HSE06 gives Ba4Li3AgP4 (space group Imm2) an average volume per atom of 25.6 A^3/atom.

MACE-MPA-0 (machine-learned potential) predicts that LiZn2InO4 (space group I-42m, #121) has an average volume per atom of 12.8 A^3/atom.

PET-MAD-S 1.6 (machine-learned potential) gives AgBSe2 (space group C2/m, #12) an average volume per atom of 20.8 A^3/atom.

LDA predicts that Mg2CdO3 (space group P-3m1, #164) has an average volume per atom of 10.2 A^3/atom.

PET-OMat-S (machine-learned potential) gives Sc2GaP (space group Cmcm, #63) an average volume per atom of 19.6 A^3/atom.

MACE-MPA-0 (machine-learned potential) predicts that YCdIn2 (space group C2/m) has an average volume per atom of 24.7 A^3/atom.

r2SCAN gives Zn4As2IBr (space group I-4) (+1.6% biaxial strain in the (100) plane) an average volume per atom of 26.4 A^3/atom.

HSE06 gives Ba2Sn3O8 (space group C2/m, #12) (biaxial ε∥ = +0.75%, (001) plane) an average volume per atom of 16.2 A^3/atom.

HSE06 predicts that TiRuNi2 (space group P4/mmm, #123) has an average volume per atom of 12.2 A^3/atom.

r2SCAN gives TiAs (titanium arsenide) (space group P63/mmc, #194) (+4.5% uniaxial strain parallel to [11-20]) an average volume per atom of 17.6 A^3/atom.

r2SCAN predicts that Y2Ni2Te (space group P-6m2, #187) (biaxial ε∥ = -1%, (0001) plane) has an average volume per atom of 22.0 A^3/atom.

PBEsol predicts that AuGaSe2 (space group P42/m, #84) (biaxial ε∥ = -1%, (110) plane) has an average volume per atom of 28.8 A^3/atom.

r²SCAN+rVV10 gives Cu2TlAlS4 (space group I-42m, #121) an average volume per atom of 19.9 A^3/atom.

CHGNet 0.3.0 (machine-learned potential) gives Fe2Sb2O7 (space group C2/m, #12) (remark: not the ground state; doubtful: it relaxed to a cell whose proportions differ from the given one's by over 8%) an average volume per atom of 14.7 A^3/atom.

PBEsol gives LaY2AlC (space group P4/mmm, #123) an average volume per atom of 24.1 A^3/atom.

SOGGA predicts that Mg4Bi2AsPO12 (space group Amm2, #38) (external pressure of 3 GPa) has an average volume per atom of 12.2 A^3/atom.

r2SCAN gives BSb (space group P63mc) an average volume per atom of 18.0 A^3/atom.

r2SCAN gives YFe2GeSi (space group I4mm) (+0.75% biaxial strain in the (001) plane) (remark: doubtful: it relaxed to a cell whose proportions differ from the given one's by over 8%) an average volume per atom of 16.3 A^3/atom.

r²SCAN+SOC predicts that Y10PN (space group P2/m) (+3% biaxial strain in the (001) plane) has an average volume per atom of 30.6 A^3/atom.

PBEsol gives CaMgLaAg (space group F-43m, #216) an average volume per atom of 27.3 A^3/atom.

PBEsol predicts that MoFe4 (space group Fmmm) (remark: doubtful: it relaxed to a cell whose proportions differ from the given one's by over 8%) has an average volume per atom of 11.8 A^3/atom.

r2SCAN predicts that LaHfNi2Ge2 (space group P-3m1, #164) has an average volume per atom of 18.2 A^3/atom.

PBEsol predicts that Ti5Ni3 (space group P4/mmm, #123) has an average volume per atom of 13.9 A^3/atom.

LDA gives B2 RuAl (space group Pm-3m) (+0.5% biaxial strain in the (110) plane) an average volume per atom of 13.1 A^3/atom. Experiment gives unstrained RuAl (Pm-3m) a volume of 13.39 Å³/atom (diffraction).

SCAN+rVV10 gives MgLu2SiO6 (space group R-3) an average volume per atom of 9.9 A^3/atom.

rVV10 predicts that AlGaO3 (space group Cmc21, #36) has an average volume per atom of 10.3 A^3/atom.

HSE06 gives NbWMoMn (space group Imm2, #44) an average volume per atom of 14.9 A^3/atom.

PBEsol gives ZrTaB4 (space group Immm) an average volume per atom of 9.5 A^3/atom.

r2SCAN predicts that Ba2SiGeO6 (space group Fm-3m) has an average volume per atom of 11.4 A^3/atom.

revPBE0+SOC predicts that Zn5S3SeTe (space group Imm2, #44) has an average volume per atom of 22.6 A^3/atom.

PBEsol predicts that ordered CdSe0.5Te0.5 (space group I-42d, #122) has an average volume per atom of 31.1 A^3/atom.

vdW-DF3-opt2 predicts that TiNbGaAl (space group Pmmm, #47) (biaxial ε∥ = -1%, (100) plane) has an average volume per atom of 15.8 A^3/atom.